Calculated properties

When Fe2AlGe (#221) is calculated with r2SCAN, the cell length a is 5.674 Å.
We ran r2SCAN on Ba2PtZn3Ga4 (#115) and found that its cell length a is 4.531 Å and its c lattice constant is 10.63 Å.
We ran r2SCAN on the point defect Zn_Co (site 1 of 2) in Y5Co2Si (#69) (1 of 8 replaced) and found that its cell length a is 10.48 Å, its lattice parameter b is 10.69 Å, its c lattice constant is 13.28 Å, its mean separation between the doped site and its nearest neighbour (NN) is 2.645 Å and its change in average atomic volume is 0.650 %.
When the point defect Ta_Hf in Hf2CrB6 (#162) (1 of 6 replaced) is calculated with r2SCAN, the cell length a is 5.334 Å, the c lattice constant is 3.375 Å, the mean dopant-site bond length (CN = 12) is 2.452 Å and the change in average atomic volume is -0.955 %.
When a (110) film of GdPdBi (about 12 Å thick) is calculated with PBEsol, the cell length a is 4.713 Å, the lattice parameter b is 6.665 Å, the mean NN distance is 2.810 Å and the geometric thickness (center to center of the outermost atoms) is 9.731 Å.
We ran r2SCAN on the point defect Cu_Mg in normal spinel MgAl2O4 (1 of 8 replaced) and found that its cell length a is 8.084 Å, its mean dopant-site bond length (CN = 4) is 1.949 Å and its change in average atomic volume is -0.014 %.
When the point defect Cr_Ni (site 1 of 2) in Ni3GeS4 (#121) (1 of 12 replaced) is calculated with PBEsol, the cell length a is 5.092 Å, the c lattice constant is 10.17 Å, the mean dopant-site bond length (CN = 4) is 2.242 Å and the change in average atomic volume is 0.992 %.
We ran r2SCAN on B3NPAs (#8) and found that its cell length a is 5.848 Å, its lattice parameter b is 2.945 Å and its c lattice constant is 7.670 Å.
When Cd2Zn2S3Se (#42) is calculated with r2SCAN, the cell length a is 7.980 Å, the lattice parameter b is 8.036 Å and the c lattice constant is 11.53 Å.
When high-pressure hexagonal Li2CO3 is calculated with HSE06, the cell length a is 4.590 Å and the c lattice constant is 5.324 Å.
When Ta2W4Mo (#8) is calculated with r2SCAN, the cell length a is 18.35 Å, the lattice parameter b is 4.517 Å, the c lattice constant is 2.777 Å, the theoretical density is 17.31 g/cm3, the mean NN distance is 2.752 Å and the β (conventional cell) is 95.88 deg.
When the point defect N_O (next to 2 Mn and 1 W) in Mn2HfWO8 (#65) (1 of 16 replaced) is calculated with PBEsol (remark: not the ground state), the cell length a is 6.508 Å, the lattice parameter b is 6.606 Å, the c lattice constant is 6.013 Å, the mean dopant-site bond length (CN = 3) is 1.899 Å and the change in average atomic volume is -4.351 %.
When the point defect Sn_P (next to 4 Al) in In2Al3P3As2 (#8) (doped with 16.7% tin) is calculated with r2SCAN, the cell length a is 13.68 Å, the lattice parameter b is 4.051 Å, the c lattice constant is 10.07 Å, the mean dopant-site bond length (CN = 4) is 2.644 Å and the change in average atomic volume is 4.113 %.
We ran r2SCAN on the point defect As_Bi (site 1 of 3) in HfZr3Bi4 (#59) (1 of 16 replaced) and found that its cell length a is 5.569 Å, its lattice parameter b is 11.13 Å, its c lattice constant is 6.617 Å, its mean dopant-site bond length (CN = 10) is 3.362 Å and its change in average atomic volume is -0.863 %.
We ran r2SCAN on the point defect Bi_W (next to 1 C and 5 N) in NbW3CN3 (#8) (1 of 9 replaced) and found that its cell length a is 5.795 Å, its lattice parameter b is 5.876 Å, its c lattice constant is 5.870 Å, its mean dopant-site bond length (CN = 6) is 2.432 Å and its change in average atomic volume is 4.710 %.
In the lab, Dy2AuAl6Si4 (R-3m) shows a = 4.19, c = 50.288 Å (293 K, diffraction). When Dy2AuAl6Si4 (#166) is calculated with PBEsol (remark: not the ground state), the cell length a is 4.158 Å, the c lattice constant is 50.40 Å, the theoretical density is 5.257 g/cm3, the mean NN distance is 2.585 Å and the shortest interatomic distance is 2.498 Å.
When the point defect Ni_Pd in Rb2PdCl4F2 (#12) (1 of 4 replaced) is calculated with r2SCAN, the cell length a is 11.79 Å, the lattice parameter b is 6.769 Å, the c lattice constant is 6.894 Å, the mean dopant-site bond length (CN = 2) is 1.794 Å and the change in average atomic volume is -0.937 %.
We ran r2SCAN on HfMoSi (#157) and found that its cell length a is 7.028 Å and its c lattice constant is 3.454 Å.
When Cl substituting for Se (site 1 of 4) in CdZn5S2Se4 (P3m1) (1 in 12) is calculated with r2SCAN, the cell length a is 4.024 Å, the c lattice constant is 19.59 Å, the mean dopant-site bond length (CN = 4) is 2.616 Å and the change in average atomic volume is 1.288 %.
When the point defect Fe_Ag in AgAlS2 (#156) (1 of 9 replaced) is calculated with HSE06, the cell length a is 3.517 Å, the c lattice constant is 6.809 Å, the mean dopant-site bond length (CN = 4) is 2.507 Å and the change in average atomic volume is -0.828 %.
When the point defect Mo_V (site 1 of 2) in TaNbV2O6 (#146) (1 of 8 replaced) is calculated with r2SCAN, the cell length a is 5.070 Å, the c lattice constant is 14.92 Å, the mean dopant-site bond length (CN = 6) is 2.154 Å and the change in average atomic volume is -0.131 %.
When Ga2Te3 (Cm) is calculated with PBEsol, the cell length a is 7.247 Å, the lattice parameter b is 12.44 Å and the c lattice constant is 4.145 Å.
We ran r2SCAN on CaScHf2N4 (Imma) and found that its cell length a is 6.464 Å, its lattice parameter b is 6.540 Å, its c lattice constant is 9.193 Å, its theoretical density is 8.512 g/cm3, its mean NN distance is 2.253 Å and its shortest interatomic distance is 2.206 Å.
When the point defect In_Al in Ga3AlSb4 (#6) (1 of 4 replaced) is calculated with r2SCAN, the cell length a is 7.170 Å, the lattice parameter b is 4.344 Å, the c lattice constant is 7.529 Å, the mean dopant-site bond length (CN = 4) is 2.797 Å and the change in average atomic volume is 1.139 %.
Experimentally, ScPO4 (I41/amd) has a = 6.578, c = 5.796 Å (tetragonal) and a density of 3.7 g/cm³ (tetragonal). When zircon-type ScPO4 (#141) is calculated with PBEsol, the cell length a is 6.585 Å, the c lattice constant is 5.787 Å, the theoretical density is 3.704 g/cm3, the mean NN distance is 1.646 Å and the Sc–neighbour distance averaged over the 8 closest atoms is 2.201 Å.
We ran r2SCAN on Br substituting for Ni (site 2 of 2) in BaNi4O8 (R-3m) (1 in 8) and found that its cell length a is 5.762 Å, its c lattice constant is 19.02 Å, its mean dopant-site bond length (CN = 6) is 1.993 Å and its change in average atomic volume is 3.307 %.
Measurements on Hf2CSn (P63/mmc) find a density of 11.8 g/cm³. When Hf2CSn (R3m) is calculated with r2SCAN, the cell length a is 3.317 Å, the c lattice constant is 21.85 Å, the theoretical density is 11.67 g/cm3, the mean NN distance is 2.472 Å and the shortest interatomic distance is 2.266 Å.
When Si substituting for As in Cu3AsS4 (P-43m) (1 in 4) is calculated with r2SCAN, the cell length a is 5.234 Å, the mean dopant-site bond length (CN = 4) is 2.162 Å and the change in average atomic volume is -1.268 %.
When Pd4NiCu3 (#123) is calculated with r2SCAN, the cell length a is 4.152 Å and the c lattice constant is 6.110 Å.
We ran PBEsol on La2CoZnBi (#123) and found that its cell length a is 5.171 Å and its c lattice constant is 4.668 Å.
We ran r2SCAN on BeHg3Se2Te2 (Pmm2) and found that its cell length a is 4.267 Å, its lattice parameter b is 4.322 Å and its c lattice constant is 12.59 Å.
We ran r2SCAN on the point defect In_Si in gamma-Y2Si2O7 (1 of 8 replaced) and found that its cell length a is 4.797 Å, its lattice parameter b is 10.95 Å, its c lattice constant is 5.638 Å, its mean dopant-site bond length (CN = 4) is 2.025 Å and its change in average atomic volume is 3.736 %.